{"formula": "tetragonal Hf2O8SiW", "sg": "I-4m2, #119", "xc": "r2SCAN", "remark": "doubtful", "density of states within about 0.4 eV of the Fermi energy [states/eV per atom]": 0.420}
{"formula": "rhombohedral CuInTe2", "sg": "R3m, #160", "case": "biaxially strained by +1.6% in the (0001) plane, cell otherwise fixed", "xc": "PBEsol", "density of states within about 0.2 eV of the Fermi energy [states/eV per atom]": 0.137, "strain-induced change in total energy [meV/atom]": 4.787, "mean biaxial stress (tension positive) [GPa]": 1.732, "average vF [10⁵ m/s]": 3.906}
{"formula": "monoclinic CrF2", "sg": "P2_1/c, #14", "xc": "PBE+D3(BJ)", "minimum first-shell distance around F [Å]": 1.978, "longest center-to-vertex distance in the F coordination polyhedron [Å]": 1.990}
{"formula": "tetragonal Bi2CaPb", "sg": "P4/mmm, #123", "xc": "PBEsol", "density [g cm⁻³]": 9.363, "average nearest-neighbor distance [Å]": 3.431, "lattice parameter along the a axis [Å]": 5.022, "c lattice constant [Å]": 4.677, "average distance from the Ca site to its 12 nearest neighbors [Å]": 3.471}
{"formula": "orthorhombic K2O4PbSi", "sg": "Pmmm, #47", "xc": "PBE+D3(BJ)", "density [g cm⁻³]": 5.202, "average nearest-neighbor distance [Å]": 2.115, "lattice parameter along the a axis [Å]": 2.812, "b-axis lattice constant [Å]": 4.360, "c lattice constant [Å]": 9.827, "average distance from the K site to its 4 nearest neighbors [Å]": 2.579}
{"formula": "Mo2SSe3", "case": "two-dimensional structure", "xc": "HSE06@PBE", "theoretical minimum direct band gap [eV]": 1.934}
{"formula": "Fe2PdNi", "sg": "P4/mmm", "case": "+3% biaxial strain in the (001) plane", "xc": "EAM (force field)", "atomic volume [Å³ per atom]": 12.6}
{"formula": "monoclinic MnS4Sb2", "case": "(001) biaxial strain, ε = +1.5%", "xc": "r2SCAN+rVV10", "largest atomic spin magnetic moment [μB]": 4.402, "strain-induced change in total energy [meV/atom]": 2.669, "mean biaxial stress (tension positive) [GPa]": 1.235}
{"formula": "tetragonal S2SnZn", "sg": "P4/mmm, #123", "xc": "PBE", "E_f [eV per atom]": 0.00}
{"formula": "cubic K2MgO4Sn", "sg": "F-43m, #216", "xc": "PBE", "lattice parameter along the a axis [Å]": 8.886, "density [g cm⁻³]": 2.700, "average nearest-neighbor distance [Å]": 2.355}
{"formula": "orthorhombic CCo2S", "sg": "Pmn2_1, #31", "case": "(010) biaxial strain, ε = -1.5%", "xc": "r2SCAN", "density of states within about 0.2 eV of the Fermi energy [states/eV per atom]": 0.688}
{"formula": "hexagonal HgSe2Sn", "sg": "P-6m2, #187", "xc": "LDA", "remark": "doubtful: it includes the strain energy of another functional's geometry", "E_f [eV per atom]": -0.07}
{"formula": "tetragonal Co2Mn3Ni", "sg": "P4/mmm, #123", "case": "(001) biaxial strain, ε = -0.8%", "xc": "PBE", "density of states within about 0.2 eV of the Fermi energy [states/eV per atom]": 0.782, "DOS spin polarization near EF [%]": 60.30, "largest atomic spin magnetic moment [μB]": 3.270, "strain-induced change in total energy [meV/atom]": 1.377, "mean biaxial stress (tension positive) [GPa]": -2.201}
{"formula": "orthorhombic CrLu3O8Pb", "sg": "Cmcm, #63", "xc": "PBE+U", "atomic volume [Å³ per atom]": 13.7}
{"formula": "S2Ta", "case": "two-dimensional structure, biaxially strained in plane by +0.75%", "xc": "PET-MAD-S 1.6 (machine-learned potential)", "strain-induced change in total energy [meV/atom]": 0.823, "mean in-plane 2D stress (positive = tensile) [N/m]": 0.526}
{"formula": "monoclinic NbO8Ti2W", "sg": "Pm, #6", "xc": "PBE", "density of states within about 0.4 eV of the Fermi energy [states/eV per atom]": 0.429}
{"formula": "moschelite (HgI)", "case": "pressurized to 3 GPa", "experimental value": "HgI (I4/mmm): band gap 2.37 eV (at 300 K, by optical absorption, on a single crystal)", "xc": "PBE0@PBE", "theoretical energy gap [eV]": 2.05}
{"formula": "ScGaO3", "sg": "R32", "xc": "r2SCAN", "conduction-band effective mass [m_e]": 0.48}
{"formula": "monoclinic O6Si2Sn", "sg": "C2, #5", "xc": "GW (G₀W₀@PBE)", "theoretical minimum direct band gap [eV]": 6.432}
{"formula": "hexagonal GeMn3", "sg": "P6_3/mmc, #194", "xc": "PBE", "remark": "doubtful", "density of states within about 0.2 eV of the Fermi energy [states/eV per atom]": 0.908, "DOS spin polarization near EF [%]": 20.33}
{"formula": "trigonal C3Ge2NbSi4", "sg": "P3m1, #156", "xc": "GFN1-xTB (tight binding)", "density of states within about 0.2 eV of the Fermi energy [states/eV per atom]": 0.534}
{"formula": "trigonal Ge3Si", "sg": "P-3m1, #164", "xc": "PBEsol", "remark": "doubtful: the gap is so narrow that the bands may be crossed or inverted", "theoretical minimum direct band gap [eV]": 0.136}
{"formula": "hexagonal Cr2PSb", "sg": "P-6m2, #187", "xc": "PBE", "remark": "not the ground state", "atomic volume [Å³ per atom]": 16.7}
{"formula": "C15 MgZn2", "sg": "Fd-3m, #227", "experimental value": "MgZn2 (P63/mmc): volume 16.23 Å³/atom (diffraction)", "xc": "SevenNet-l3i5 (machine-learned potential)", "atomic volume [Å³ per atom]": 16.9}